{"formula": "orthorhombic C2 La1 Ni1", "sg": "Amm2", "xc": "r²SCAN", "transverse speed of sound [km/s]": 3.54}
{"formula": "L21 Ni₂NbSn", "xc": "r²SCAN", "transverse speed of sound [km/s]": 2.22}
{"formula": "hexagonal Al5 Co2", "sg": "P6₃/mmc", "xc": "r²SCAN", "transverse speed of sound [km/s]": 4.63, "Debye temperature [K]": 640, "experiment": "Debye temperature = 601 K (single crystal, calorimetric, relaxation calorimetry)"}
{"formula": "hcp Sc", "sg": "P63/mmc", "xc": "r²SCAN", "transverse speed of sound [km/s]": 3.53, "experiment": "transverse speed of sound = 3.07 km/s (polycrystal, transducer transit time)"}